Calculated properties

the rubidium rhenium chloride RbReCl6 in R-3 (under biaxial strain of -0.5% in the (10-10) plane) was studied in SevenNet-0 (machine-learned potential), where its mean atomic volume equals 30.2 Å³/atom.
Within HSE12s, Zr2CrAu in Fm-3m (remark: doubtful: a missing or small moment may come from starting with too little spin, or none) is found to have a mean atomic volume of 18.4 Å³/atom.
the barium calcium bromide BaCa2Br6 in P-31m ([0001] axis strained uniaxially by +2.4%) was studied in r2SCAN meta-GGA, where its mean atomic volume equals 37.3 Å³/atom.
intermetallic Ir2ZnAl in P4/mmm was studied in rev-vdW-DF2, where its mean atomic volume equals 13.6 Å³/atom.
MoCo2 in Cmcm was studied in r²SCAN+rVV10+SOC, where its mean atomic volume equals 11.7 Å³/atom.
δ-AuSn in P63/mmc was studied in r²SCAN+rVV10, where its mean atomic volume equals 22.6 Å³/atom. Experimentally, it has a volume of 22.35 Å³/atom (diffraction).
Sr4Zn2SbAsBi2 in Cm was studied in PET-OMAD-S (machine-learned potential), where its mean atomic volume equals 31.2 Å³/atom.
Within optPBE-vdW, Cd5Sn3Se8 in R-3m (+1.5% biaxial strain in the (0001) plane) is found to have a mean atomic volume of 26.0 Å³/atom.
B3AlP3Sb in Cm was studied in DFT (PBEsol), where its mean atomic volume equals 15.1 Å³/atom.
the tantalum oxide Ta2O5 in Pmmn (under biaxial strain of +1.6% in the (100) plane) was studied in DFT (PBEsol), where its mean atomic volume equals 14.0 Å³/atom. Measurements on unstrained Ta2O5 (Pmmm) find a volume of 12.73 Å³/atom (diffraction).
Within DFT (PBEsol), intermetallic VRuCoPt in Pmmm is found to have a mean atomic volume of 12.7 Å³/atom.
Within HSEsol, La2ScAg3 in P4/mmm is found to have a mean atomic volume of 24.3 Å³/atom.
Within r2SCAN meta-GGA, marcasite-type RuN2 ([001] axis strained uniaxially by +4.5%) is found to have a mean atomic volume of 9.2 Å³/atom.
Within HSE06 hybrid DFT, rhombohedral Bi in R-3m ([1-100] axis strained uniaxially by +3%) is found to have a mean atomic volume of 36.2 Å³/atom. In the lab, unstrained Bi (R-3m) shows a volume of 34.99 Å³/atom (4 K, diffraction).
the sodium copper carbide NaCuC2 in P4/mmm was studied in DFT-LDA, where its mean atomic volume equals 16.2 Å³/atom.
Within PET-OMat-S (machine-learned potential), Na2TlPSe4 in I-42m (at 4 GPa) is found to have a mean atomic volume of 25.4 Å³/atom.